First-principles data

At the DFT-r2SCAN level, CaZrN2 (space group R-3m) (P2/m order with 50% unlike pairs) shows a length of lattice vector a of 3.389 Å, a c of 16.28 Å, a volumetric mass density of 4.982 g/cm³ and a ⟨dNN⟩ of 2.316 Å.

At the rev-vdW-DF2 level, TiMnSe4 (space group P2/m) shows a length of lattice vector a of 5.943 Å, a b of 3.483 Å, a c of 6.002 Å, a volumetric mass density of 5.597 g/cm³, a ⟨dNN⟩ of 2.487 Å and a conventional unit cell angle β of 90.60 °.

At the DFT-r2SCAN level, W2Mo2CrN5 (space group P3m1) shows a length of lattice vector a of 2.839 Å, a c of 28.09 Å, a volumetric mass density of 11.54 g/cm³, a ⟨dNN⟩ of 2.137 Å, a shortest bond length from N to its first coordination sphere of 2.064 Å and a distance from nitrogen to the furthest atom in its first coordination sphere of 2.226 Å.

According to DFT-PBEsol, PtPd3Ni4 (space group I4/mmm) has a length of lattice vector a of 3.771 Å, a c of 14.24 Å, a volumetric mass density of 12.29 g/cm³, a ⟨dNN⟩ of 2.591 Å, a shortest bond length from Pd to its first coordination sphere of 2.590 Å and a distance from palladium to the furthest atom in its first coordination sphere of 2.666 Å.

At the DFT-HSE06 level, stannite-type Cu2CdSnS4 shows a length of lattice vector a of 5.618 Å, a c of 10.91 Å, a volumetric mass density of 4.691 g/cm³, a ⟨dNN⟩ of 2.378 Å, a shortest bond length from Cu to its first coordination sphere of 2.342 Å and a distance from copper to the furthest atom in its first coordination sphere of 2.342 Å. As measured, Cu2CdSnS4 (I-42m) has a = 5.586, c = 10.83 Å (298 K) and a density of 4.766 g/cm³ (tetragonal, X-ray density).

According to DFT-r2SCAN, Ba2Mg4GaSn3 (space group P-4m2) (+1% axial strain in the [001] direction) has a length of lattice vector a of 4.811 Å, a c of 12.31 Å, a volumetric mass density of 4.648 g/cm³, a ⟨dNN⟩ of 3.049 Å, a shortest bond length from Ga to its first coordination sphere of 2.886 Å and a distance from gallium to the furthest atom in its first coordination sphere of 2.886 Å.

According to DFT-HSE06, Ba2LaRuO6 (space group R-3) (+2% axial strain in the [0001] direction) has a length of lattice vector a of 6.018 Å, a c of 14.93 Å, a volumetric mass density of 6.495 g/cm³, a ⟨dNN⟩ of 2.155 Å, a shortest bond length from Ru to its first coordination sphere of 1.951 Å and a distance from ruthenium to the furthest atom in its first coordination sphere of 1.951 Å.

At the DFT-r2SCAN level, PtRu5Al6 (space group Cmmm) shows a length of lattice vector a of 4.220 Å, a b of 12.66 Å, a c of 5.992 Å, a volumetric mass density of 8.944 g/cm³ and a ⟨dNN⟩ of 2.563 Å.

According to DFT-r2SCAN, Ti3VN4 (space group Cmmm) (under biaxial strain of -0.75% in the (001) plane) has a length of lattice vector a of 5.892 Å, a b of 8.353 Å, a c of 2.993 Å, a volumetric mass density of 5.650 g/cm³, a ⟨dNN⟩ of 2.088 Å and a shortest bond length from Ti to its first coordination sphere of 2.087 Å.

At the DFT-r2SCAN level, VTi5C6 (space group C2/m) (under biaxial strain of +0.75% in the (100) plane) shows a length of lattice vector a of 5.250 Å, a b of 9.190 Å, a c of 5.305 Å, a volumetric mass density of 4.992 g/cm³, a ⟨dNN⟩ of 2.140 Å and a shortest bond length from C to its first coordination sphere of 2.128 Å.

At the DFT-r2SCAN level, Hg5ZnSTe5 (space group P3m1) shows a length of lattice vector a of 4.511 Å, a c of 22.27 Å, a volumetric mass density of 7.354 g/cm³ and a ⟨dNN⟩ of 2.728 Å.

At the DFT-PBEsol level, LaCo4B (space group P6/mmm) (non-spin-polarized) shows a length of lattice vector a of 5.002 Å, a c of 6.775 Å, a volumetric mass density of 8.718 g/cm³ and a ⟨dNN⟩ of 2.249 Å. When LaCo4B (CeCo4B type, P6/mmm) is measured, a = 5.172 Å (298 K).

According to DFT-r2SCAN, BaPbTa2O6 (space group P4/mmm) has a length of lattice vector a of 4.073 Å, a c of 8.172 Å, a volumetric mass density of 9.829 g/cm³, a ⟨dNN⟩ of 2.206 Å, a shortest bond length from Ta to its first coordination sphere of 2.035 Å and a distance from tantalum to the furthest atom in its first coordination sphere of 2.050 Å.

According to DFT-r2SCAN, In2SbAs (space group P-4m2) (-0.5% axial strain in the [110] direction) has a length of lattice vector a of 4.488 Å, a c of 12.63 Å, a volumetric mass density of 5.566 g/cm³, a ⟨dNN⟩ of 2.728 Å, a shortest bond length from Sb to its first coordination sphere of 2.809 Å and a distance from antimony to the furthest atom in its first coordination sphere of 2.811 Å.

At the DFT-r2SCAN level, fcc Ru (under biaxial strain of -1% in the (111) plane) shows a length of lattice vector a of 3.767 Å, a volumetric mass density of 12.56 g/cm³, a ⟨dNN⟩ of 2.650 Å, a shortest bond length from Ru to its first coordination sphere of 2.650 Å, a distance from ruthenium to the furthest atom in its first coordination sphere of 2.677 Å and a relative change in the (111) interplanar spacing of 0.535 %. Measurements on unstrained Ru (hexagonal, P63/mmc) find a density of 12.41 g/cm³ (293 K).

At the HSE06+D3 level, PbH4 (space group C2/c) (at 1 GPa) shows a length of lattice vector a of 8.778 Å, a b of 4.357 Å, a c of 8.740 Å, a volumetric mass density of 4.931 g/cm³, a ⟨dNN⟩ of 1.749 Å and a shortest bond length from Pb to its first coordination sphere of 1.748 Å.

According to DFT-r2SCAN, Cu2GeTe3 (space group Imm2) has a length of lattice vector a of 4.288 Å, a b of 12.65 Å, a c of 5.932 Å, a volumetric mass density of 6.014 g/cm³, a ⟨dNN⟩ of 2.566 Å and a shortest bond length from Ge to its first coordination sphere of 2.615 Å. Experiment gives it a = 4.212 Å (X-ray powder diffraction, on the paper's own axes). Experiment gives Cu2GeTe3 (tetragonal) a density of 5.95 g/cm³.

At the DFT-r2SCAN level, Ag2Cu3Al5 (space group Cm) (under biaxial strain of -0.8% in the (100) plane) shows a length of lattice vector a of 12.44 Å, a b of 4.109 Å, a c of 7.162 Å, a volumetric mass density of 5.982 g/cm³, a ⟨dNN⟩ of 2.489 Å and a shortest bond length from Al to its first coordination sphere of 2.394 Å.

At the DFT-PBEsol level, Cs2GeF6 (space group Fm-3m) shows a length of lattice vector a of 8.926 Å, a volumetric mass density of 4.226 g/cm³ and a ⟨dNN⟩ of 2.124 Å. In experiments on it, a = 8.99 Å (K2PtCl6 type) and the density is 4.1 g/cm³ (I1_1).

According to DFT-r2SCAN, Nb5Ni2 (space group I4/mmm) has a length of lattice vector a of 3.225 Å, a c of 21.43 Å, a volumetric mass density of 8.670 g/cm³, a ⟨dNN⟩ of 2.700 Å, a shortest bond length from Ni to its first coordination sphere of 2.608 Å and a distance from nickel to the furthest atom in its first coordination sphere of 2.640 Å.

According to DFT-PBEsol, Fe3Ir3Co8 (space group Cmmm) (-1.5% uniaxial strain along [010]) has a length of lattice vector a of 3.618 Å, a b of 24.45 Å, a c of 3.589 Å, a volumetric mass density of 12.72 g/cm³, a ⟨dNN⟩ of 2.457 Å and a shortest bond length from Ir to its first coordination sphere of 2.516 Å.

According to r2SCAN+D3(BJ), Ta2PdS6 (space group C2/m) has a length of lattice vector a of 11.83 Å, a b of 3.277 Å, a c of 9.965 Å, a volumetric mass density of 6.292 g/cm³, a ⟨dNN⟩ of 2.399 Å and a conventional unit cell angle β of 115.5 °. Experimentally, it has a = 11.787, b = 3.272, c = 9.971 Å (diffraction, on the paper's own axes).

According to DFT-PBEsol, AuAg4CuSn4 (space group Pm) (at 1 GPa) has a length of lattice vector a of 5.891 Å, a b of 4.607 Å, a c of 7.572 Å, a volumetric mass density of 9.488 g/cm³, a ⟨dNN⟩ of 2.754 Å and a shortest bond length from Sn to its first coordination sphere of 2.669 Å.

According to DFT-r2SCAN, Ti4RuCo4Ni (space group P4/mmm) has a length of lattice vector a of 3.015 Å, a c of 13.91 Å, a volumetric mass density of 7.708 g/cm³, a ⟨dNN⟩ of 2.516 Å, a shortest bond length from Ru to its first coordination sphere of 2.636 Å and a distance from ruthenium to the furthest atom in its first coordination sphere of 3.015 Å.